DFT results

compound & symmetry & system & functional & remark & result & experiment \\
\hline
wurtzite AlSb & P6$_{3}$mc, no. 186 & (11-20) surface, 6.5 Å slab & GGA-PBEsol & doubtful: it includes the strain energy of another functional's geometry & specific surface energy 0.60 J/m² & - \\
tetragonal intermetallic AuInSn$_{2}$ & P4/mmm, no. 123 & - & PET-OMat-S (machine-learned potential) & - & polycrystalline shear modulus in the Voigt-Reuss-Hill approximation 12.38 GPa; Young's modulus E in the Hill approximation 34.48 GPa; elastic stiffness coefficient c$_{11}$ 65.76 GPa; elastic stiffness coefficient c$_{12}$ 46.63 GPa; elastic stiffness coefficient c$_{13}$ 47.21 GPa; elastic stiffness coefficient c$_{33}$ 71.54 GPa & - \\
trigonal InGa$_{5}$N$_{6}$ (indium gallium nitride) & P3m1, no. 156 & neutral gallium vacancy (site 5 of 5), supercell size: 36 atoms & GGA-PBEsol & - & net spin magnetic moment per cell 2.975 Bohr magnetons; maximum local spin moment 0.256 Bohr magnetons & - \\
Si5C3 & P-43m & - & GGA-PBEsol & - & cell volume per atom 12.5 Å³/atom & - \\
TiPtSi2 & Pmn21 & (100) surface, 4.0 Å film & optB88-vdW & - & DOS within ~0.2 eV of E$_{F}$ 0.637 states/eV per atom & - \\
rhombohedral Si$_{2}$CGe & R3m, no. 160 & neutral carbon on the germanium site, supercell size: 28 atoms & r²SCAN & - & DOS within ~0.4 eV of E$_{F}$ 0.118 states/eV per atom & - \\
naquite (FeSi) & - & (001) surface, 6.6 Å slab & GGA-PBE & doubtful & electron work function 4.67 eV & - \\
rhombohedral K$_{4}$HgP$_{2}$ (potassium mercury phosphide) & R-3m, no. 166 & - & GGA-PBEsol & - & cell volume per atom 34.9 Å³/atom & volume 35.78 Å³/atom (diffraction) \\
orthorhombic Au$_{3}$In$_{3}$Sb$_{2}$ (gold indium antimonide) & Pmm2, no. 25 & - & GGA-PBEsol & doubtful: it includes the strain energy of another functional's geometry & formation energy from the elements -0.03 eV/atom & - \\
trigonal Se & P3121 & neutral H interstitial, 27-atom cell, from the pure elements & PBE+D3(BJ) & doubtful: it relaxed to a cell whose proportions differ from the given one's by over 8% & formation enthalpy 1.04 eV & - \\
rhombohedral ScCdInO$_{4}$ (scandium cadmium indium oxide) & R3m, no. 160 & - & r2SCAN+D3(BJ) & - & cell volume per atom 13.6 Å³/atom & - \\
HfPt2Se6 & C2/m & sheet, 1 layer & HSE06@PBE & - & calculated lowest direct bandgap 1.601 eV & - \\
In4TeSe2S & P3m1 & Br substituting for Se (site 2 of 2), 1 in 8 & PBE+D3(BJ) & doubtful & net spin magnetic moment per cell 0.110 Bohr magnetons; maximum local spin moment 0.007 Bohr magnetons & - \\
MgCuO3(0001) surface & No. 148 & 9.1 Å thin film & r²SCAN & - & valence band maximum below the vacuum level 7.96 eV & - \\
hexagonal MgIn$_{2}$TiN$_{4}$ (magnesium indium titanium nitride) & P-6m2, no. 187 & (11-20) surface, 7.0 Å slab & GGA-PBEsol & - & specific surface energy 1.28 J/m² & - \\
rhombohedral CdZn$_{3}$S$_{3}$Se & R3m, no. 160 & - & WC & - & cell volume per atom 21.2 Å³/atom & - \\